Computed values

CrFeHgZn (space group No. 99) (at 8 gigapascals) was studied in MS2 (remark: not the ground state), where its electronic DOS in a window of about ±0.2 eV centered on the Fermi energy equals 0.508 states/eV per atom, its ⟨vF⟩ equals 4.035 10⁵ m/s, its near-EF spin polarization equals -18.04 % and its maximum local spin moment equals 3.138 μB.
As measured, MoSSe (P3m1) has an optical gap of 1.78 eV (film, 1 layer, 0 K, photoluminescence of the neutral exciton). Within HSE06@PBE, MoSSe (space group No. 156) is found to have a theoretical energy gap of 0.97 eV.
Li₈CoO₆ (space group No. 185) (under uniaxial strain of +2% in the [0001] direction) was studied in DFT-PBE (remark: doubtful), where its net magnetization equals 0.07 Bohr magnetons per atom.
wurtzite CdS (space group P63mc) (-2.4% biaxial strain in the (0001) plane, other dimensions held) was studied in DFT (LDA), where its minimum optical phonon frequency ω_min at the Γ point (imaginary modes negative) equals 32.90 cm-1.